Computed values

We ran PBE on the bismuth iron aluminum oxide BiFe2AlO6 (R3, no. 146) (-3% biaxial strain in the (0001) plane) and found that its computed E_gap is 0.57 eV.
When ordered NbAs0.25P0.75 (C2, no. 5) (+0.8% biaxial strain in the (001) plane) is calculated with r2SCAN, the computed E_gap is 0.00 eV.
We ran HSE06 on Al2GaInSc2N6 (C2, no. 5) (C2 order with 71% unlike pairs) and found that its computed E_gap is 3.12 eV.
When 3C-GaP is calculated with B3LYP, the computed E_gap is 2.87 eV. When it is measured, the band gap is 2.24 eV (p-type).
We ran rev-vdW-DF2 on MnPSe3 (R-3, no. 148) (+3% shear strain between [11-20] and [1-100]) and found that its computed E_gap is 0.67 eV. In experiments on unstrained MnPSe3 (R-3), the band gap is 2.29 eV (295 K, optical transmission).
When Sn3Si5C4Ge4 (P3m1) (at 5 GPa) is calculated with LAK, the computed E_gap is 0.00 eV.
When the yttrium scandium gallium nitride YSc2Ga2N5 (Imm2, no. 44) is calculated with LDA, the computed E_gap is 0.72 eV.
We ran LDA on Zr4GeSb7 (Pm) (+0.8% biaxial strain in the (001) plane) and found that its computed E_gap is 0.00 eV.
When ordered Cd0.5Zn0.5S (P3m1, no. 156) (+2.4% biaxial strain in the (10-10) plane) is calculated with mBJ, the computed E_gap is 2.43 eV.
When intermetallic MgAl2 (Fd-3m, no. 227) (+1.5% biaxial strain in the (001) plane, other dimensions held) is calculated with PBEsol, the computed E_gap is 0.00 eV.
When the tin zinc oxide Sn2ZnO3 (Cmm2, no. 35) (at 9 GPa) is calculated with r2SCAN+D3(BJ), the computed E_gap is 0.00 eV.
We ran PBEsol on BaSrTiO4 (I4mm) and found that its computed E_gap is 1.89 eV.